First-principles data

Q: What does r2SCAN give for Mg3NbSbO8 (R3m)?
A: The volume is 11.9 Å³/atom.

Q: What does SevenNet-l3i5 (machine-learned potential) give for Cu2Co2PtNi (P4/mmm) (+1% biaxial strain in the (001) plane)?
A: The volume is 12.2 Å³/atom.

Task: estimate the GFN1-xTB (tight binding) result for Ga2AlPAs2 (P3m1) (at 8 GPa).
Answer: volume 20.6 Å³/atom

Q: What does vdW-DF-C09 give for ordered Mg0.5Zn0.5Te (Pmc2_1) (+1.2% biaxial strain in the (100) plane)?
A: The volume is 31.8 Å³/atom.

Task: estimate the r²SCANh result for CsAuSe (Cmcm).
Answer: volume 36.8 Å³/atom
When CsAuSe (Cmcm) is measured, the volume is 35.34 Å³/atom (diffraction).

Task: estimate the r2SCAN result for Ba2MgCl6 (P-62m).
Answer: volume 25.6 Å³/atom

Q: What does HSE06+D3(BJ) give for Al3VO4Cl4 (Fmm2)?
A: The volume is 14.8 Å³/atom.

Task: estimate the r2SCAN result for Ag2CuAsO4 (P1).
Answer: volume 13.5 Å³/atom

Task: estimate the HSE06 result for Ba2LaNbO6 (C2/m).
Answer: volume 16.0 Å³/atom
Experimentally, Ba2LaNbO6 (C2/m) has a volume of 16.10 Å³/atom (diffraction).

Task: estimate the r2SCAN result for Ga3In2As4Sb (R3m).
Answer: volume 26.3 Å³/atom

Task: estimate the r2SCAN result for Co7Al (Fm-3m) (-0.75% uniaxial strain along [001]).
Answer: volume 11.1 Å³/atom

Q: What does r2SCAN give for Cd3BiClI2 (Pm)?
A: The volume is 39.1 Å³/atom.

Task: estimate the HISS result for TaAu4 (I4/mmm).
Answer: volume 17.4 Å³/atom

Q: What does r2SCAN give for AlB2PAs2 (Imm2)?
A: The volume is 15.8 Å³/atom.

Q: What does r²SCANh give for SrScAgSe3 (Cmcm)?
A: The volume is 24.1 Å³/atom.

Task: estimate the PBEsol result for KNi2Se2 (I4/mmm) (at 8 GPa).
Answer: volume 16.9 Å³/atom
Measurements on KNi2Se2 (I4/mmm) at ambient pressure find a volume of 20.49 Å³/atom (300 K, diffraction).